Calculated properties

Calculations on TiNbBi2 [#99] with phonons alone in PBEsol, at 300 K, with spin-orbit coupling yield a ρph(300 K) with SOC of 21.84 μΩ-cm and an electron mean free path λ at 300 K (with SOC) of 11.8 nm.

Calculations on AlSnF5 [#12] with r2SCAN meta-GGA yield a volumetric mass density of 4.16 g/cc, a formation energy with respect to competing phases of 20 meV/atom and a crystal binding energy relative to isolated atoms of 4.83 eV atom⁻¹.

Calculations on NiAl8Ge [#123] (spin-orbit: if heavy) with linear response in r2SCAN yield a dimensionless e-ph coupling constant of 0.49.

Calculations on In3Se4 [R-3m] with r2SCAN meta-GGA yield a volume of 26 Å3/atom.

Calculations on Ge13Si4 [Fd-3m] with HSE06 hybrid DFT yield a formation energy of 0.0 eV atom⁻¹.

Calculations on iron diboride [#59] with r2SCAN meta-GGA yield a volumetric mass density of 5.64 g/cc, a formation energy with respect to competing phases of 64 meV/atom and a total DOS at the Fermi energy of 0.18 per eV per atom.

Calculations on Sn2BNSe2 [#4] with r2SCAN+rVV10 yield a volume of 23 Å3/atom.

With r2SCAN meta-GGA, we obtain for LiAu5Si [#123] a charge-current spin polarization Pj (majority spin positive) of 0.00 %, a smallest principal value of the plasma frequency tensor of 7.00 eV, a largest principal plasma frequency of 7.01 eV, a ρλ product of 11.4 10⁻¹⁶ Ω m², a minimum ρλ over the transport axes of 11.3 10⁻¹⁶ Ω m² and a resistivity times electron mean free path along the axis where the product is largest of 11.6 10⁻¹⁶ Ω m².

With strained cells' stresses (r2SCAN), we obtain for stannite-type Cu2ZnSiTe4 (temperature: 600, bands: hse06, carriers: electrons, doping: 19) a longitudinal elastic constant supplied to AMSET of 94 GPa.

Calculations on ordered SiTe0.5S0.5 [#4] with r2SCAN+rVV10 yield a modulus of rigidity of 18 GPa and a Young modulus of 45 GPa.

With Boltzmann equation in r2SCAN, we obtain for LiAgV2Te3 [#186] (temperature: 300) (remark: without scattering by spins) a directionally averaged lattice thermal conductivity κL at 300 K from the r2SCAN phonon BTE of 1.39 W m-1 K-1, a minimum over directions of the lattice thermal conductivity κl at 300 K from r2SCAN Boltzmann transport of 1.37 W m-1 K-1 and a highest-to-lowest directional ratio of lattice thermal conductivity κl at 300 K obtained by solving the BTE with r2SCAN force constants of 1.02.

Measurements on ScB2 (P6/mmm) find a bulk modulus of 196 GPa (powder, high-pressure X-ray diffraction). With r2SCAN, Reuss's bound at 300 K, we obtain for AlB2-type scandium diboride a r2SCAN-calculated K_Reuss at 300 K of 187.6 GPa.

Calculations on Cr2TiO5 [#15] with r2SCAN+U yield a volume of 10 Å3/atom.

With r2SCAN meta-GGA, we obtain for Fe3Se [#59] a calculated energy band gap of 0.0 eV.

With TASK, we obtain for Zn2SiO4 [I-42d] a calculated TASK band gap indirectness (E_dir − Eg) of 0.11 eV.

Calculations on La4Y2O9 [#12] with r2SCAN meta-GGA yield a calculated energy band gap of 3.9 eV.